When a sheet of WMoS2Se2 (Pm) (2 layers) is calculated with rev-vdW-DF2, the theoretical Eg (direct) is 0.948 eV. In the lab, WMoS2Se2 (alloy, P63/mmc) shows an optical gap of 1.74 eV (nanostructure, UV-Vis absorbance). When a (111) film of CaF2 (about 9 Å thick) is calculated with HSE06, the theoretical Eg (direct) is 8.830 eV. When a two-dimensional structure of hafnium zirconium sulfide HfZrS6 (Pm) (layer count 1) is calculated with GLLB-SC, the theoretical Eg (direct) is 2.144 eV. When the (100) face of gallium aluminum antimonide Ga2Al3Sb5 (C2) (19.4 Å slab) is calculated with r2SCAN, the theoretical Eg (direct) is 0.683 eV. When the (11-20) face of wurtzite AlAs (P6_3mc) (6.0 Å slab) is calculated with PBE0@PBE, the theoretical Eg (direct) is 2.659 eV. In experiments on bulk AlAs (zincblende, F-43m), the smallest direct gap is 3.0 eV. When the (11-20) face of cesium oxide Cs2O (R-3m) (6.4 Å slab) is calculated with PBE, the theoretical Eg (direct) is 0.634 eV. Measurements on bulk Cs2O (R-3m) find a smallest direct gap of 2.2 eV (powder, 4.2 K, optical absorption). When the bismuth oxide Bi2O3 (R-3c) is calculated with PBE, the theoretical Eg (direct) is 2.561 eV. Experiment gives Bi2O3 (β, tetragonal, P-421c) a band gap of 2.58 eV. When the (0001) face of hexagonal-diamond Ge (P6_3/mmc) (slab thickness 9.9 Å, H-passivated) is calculated with HSE03, the theoretical Eg (direct) is 0.775 eV. We ran HSEsol on a two-dimensional structure of magnesium indium selenide MgIn2Se4 (R-3m) (layer count 1) and found that its theoretical Eg (direct) is 1.580 eV. When the (110) surface of chalcopyrite AgGaS2 (I-42d) (6.1 Å film) is calculated with PBE0@PBE, the theoretical Eg (direct) is 3.766 eV. In experiments on bulk AgGaS2 (I-42d), the band gap is 2.7 eV (300 K, thermal gap). We ran HSE06@PBE on the (11-20) face of MgSiN2 (P3m1) (6.2 Å slab) and found that its theoretical Eg (direct) is 3.127 eV. Experimentally, MgSiN2 (Pna21) has a smallest direct gap of 6.35 eV (film, optical transmittance). We ran HSE06@PBE on the (110) surface of AlTaO4 (I41md) (6.9 Å film) and found that its theoretical Eg (direct) is 5.355 eV.